Computed values

BiAlO3, (001) film, about 10 Å thick (on the ordered crystal's own axes), with La for the outermost Bi | PBEsol | ionization potential (IP): 5.45 eV
Ag2 Cr1 F8 Ga1(010) surface (Cmmm, no. 65), 7.6 Å thick layer | r2SCAN+rVV10 | ionization potential (IP): 6.94 eV
Bi2 S4 Sb4 Te5 (Cm, no. 8), 2D sheet, 1L nanosheet | rVV10 | ionization potential (IP): 5.40 eV
ordered Mg$_{0.4}$Zn$_{0.6}$S$_{0.8}$Se$_{0.2}$(100) surface (I$\bar{4}$m2, no. 119), 3.9 Å thick layer | PBEsol+D3(BJ) | ionization potential (IP): 6.08 eV
orthorhombic Sb$_{2}$Se$_{3}$ (Pnma, no. 62), 2D sheet, layer count 2 | LDA | ionization potential (IP): 5.31 eV [experiment: Sb2Se3 (orthorhombic, Pbnm setting, Pnma): ionisation energy 5.13 eV ((100) face, XPS valence band edge and secondary electron cut-off)]
Nb1 O4 V1(001) surface (C2/m, no. 12), 18.7 Å thick layer | HSE06 | ionization potential (IP): 5.53 eV
Bi1 La1 O3(100) surface (Pnma, no. 62), 12.9 Å thick layer | HSE06 | ionization potential (IP): 5.94 eV
Ba1 Ca1 Pb1(101) surface (P4/nmm, no. 129), 4.4 Å thick layer | HISS | ionization potential (IP): 2.55 eV
H1 I1 O1 Pb1 (C2/m, no. 12), 2D sheet, layer count 2 | rVV10 | ionization potential (IP): 5.87 eV
Se4 Sn1 Zr1 (P2/c, no. 13), 2D sheet, 1L nanosheet | vdW-DF2 | ionization potential (IP): 6.47 eV
BaAgBiS3 (P21/m), (010) surface, 8.2 Å film | r2SCAN+D3(BJ)-ATM | ionization potential (IP): 4.92 eV
Br2 Cl1 Cs3(10$\bar{1}$0) surface (P$\bar{3}$m1, no. 164), 17.4 Å thick layer | PBEsol | ionization potential (IP): 4.74 eV
Na2 Se3 Zr1(010) surface (C2/m, no. 12), 6.0 Å thick layer | HSE06 | ionization potential (IP): 6.04 eV
As2 O3 (C2, no. 5), 2D sheet, layer count 2 | HSE12s | ionization potential (IP): 6.78 eV
Bi1 Ca1 Na3 Sb2 Sr2(010) surface (Amm2, no. 38), 7.0 Å thick layer | vdW-DF2 | ionization potential (IP): 3.32 eV
Ni1 O4 Te1(110) surface (Imma, no. 74), 6.4 Å thick layer | HSE06 (remark: not the ground state) | ionization potential (IP): 6.91 eV
Br6 Cd1 Sb1 Tl1(11$\bar{2}$0) surface (P312, no. 149), 14.3 Å thick layer | PBEsol | ionization potential (IP): 6.48 eV
F8 Ga2 Ti1(010) surface (C2/m, no. 12), 3.4 Å thick layer | HSE06 | ionization potential (IP): 9.05 eV
Al2 Mg2 Se3 Te2 (P$\bar{3}$m1, no. 164), 2D sheet, 1L nanosheet | HISS | ionization potential (IP): 5.92 eV
K1 Sc1 Se1 Te1(11$\bar{2}$0) surface (R3m, no. 160), 6.1 Å thick layer | HLE17 | ionization potential (IP): 5.18 eV
ordered AlP$_{0.8}$Sb$_{0.2}$(010) surface (Cm, no. 8), 7.9 Å thick layer | EV93 | ionization potential (IP): 5.25 eV
Cl2 N2 S3, point defect Br$_\text{S}$ (site 3 of 3) in a sheet, 1 in every 15 substituted | r2SCAN+D4 (remark: doubtful) | ionization potential (IP): 6.06 eV
MnSn2O2Cl2, S substituting for Cl in a sheet, 1 in 10 | HSE06 (remark: not the ground state) | ionization potential (IP): 5.67 eV
Br2 Sn1 (P$\bar{3}$m1, no. 164), 2D sheet, layer count 2 | HSE06 | ionization potential (IP): 6.89 eV
Hf2 Pt1 S3 Se3, point defect V$_\text{S}^{×}$ (site 2 of 3) in a sheet, 27-atom supercell | optB86b-vdW | ionization potential (IP): 5.78 eV
Cs2 H4 Ni1(100) surface (I4/mmm, no. 139), 15.2 Å thick layer | PBEsol | ionization potential (IP): 3.06 eV
Br6 Li2 Rb1 Sb1(11$\bar{2}$0) surface (R$\bar{3}$, no. 148), 10.3 Å thick layer | HSE06 | ionization potential (IP): 7.03 eV
Pb3 S2 Se1(010) surface (P2$_{1}$/m, no. 11), 8.4 Å thick layer | r2SCAN | ionization potential (IP): 4.77 eV
2H-WS$_{2}$, 2D sheet, layer count 3 | r2SCAN+rVV10 | ionization potential (IP): 5.37 eV [experiment: WS2 (R3m): ionisation energy 5.74 eV (film, 1 layer)]
Al1 As1 S1 Zn1(11$\bar{2}$0) surface (R3m, no. 160), 9.8 Å thick layer | HSE06 | ionization potential (IP): 6.05 eV
ordered SnS$_{1.5}$Te$_{0.5}$, 2D sheet | HSE06 | ionization potential (IP): 6.45 eV
As2 Ga3 P1(110) surface (C222$_{1}$, no. 20), 15.9 Å thick layer | WC | ionization potential (IP): 4.90 eV